## Ga3CuIr4La2 (P-4m2), neutral iridium vacancy (site 1 of 3), 30-atom cell, from the pure elements
r2SCAN results
defect formation enthalpy ΔHf: 1.55 eV

## Cu3Au8 (C2/m), neutral gold vacancy (site 4 of 4), 33-atom cell, Cu-rich
rev-vdW-DF2 results
remark: doubtful: it includes the strain energy of another functional's geometry
defect formation enthalpy ΔHf: 0.74 eV

## Al3PtTi2 (Cmmm), (100)-oriented surface, 9.5 Å film
HSE06 results
remark: doubtful: it includes the strain energy of another functional's geometry
surface energy γ: 2.10 J m⁻²

## YSI (Pmmn), sheet, 1 layer
rVV10 results
directionally averaged hole effective mass (harmonic mean): 0.452 m0

## Ta2W2S7Se (Cm), sheet, 1 layer
HSE06+D3(BJ) results
theoretical minimum direct band gap: 0.576 eV

## gamma-Mg2GeO4
G0W0+BSE results
real part of the complex refractive index at 589 nm with excitonic effects: 1.720
lab value: refractive index = 1.769 (powder, at 589 nm, grain immersion in white light)

## AuCa2N (Cmcm), (110)-oriented surface, 3.4 Å film
PBEsol results
E_vac − E_CBM: 2.07 eV

## CoAl3 (Cmcm), neutral B interstitial, 24-atom cell
MS1 results
N(E) within ~0.4 eV of EF: 0.326 states/eV per atom

## Ga12AgY3 (P4/mmm), neutral yttrium vacancy (site 1 of 2), 32-atom cell, from the pure elements
SevenNet-l3i5 (machine-learned potential) results
defect formation enthalpy ΔHf: 2.25 eV

## Ba4SiGeO8 (Pm)
MACE-MPA-0 (machine-learned potential) results
formation energy: -2.80 eV per atom

## PdMo2Hf3 (Cmmm), (010)-oriented surface, 6.9 Å film
TM results
remark: doubtful: it includes the strain energy of another functional's geometry
surface energy γ: 2.91 J m⁻²

## AgSn5Sb4 (I4/mmm)
r2SCAN results
formation energy: 0.09 eV per atom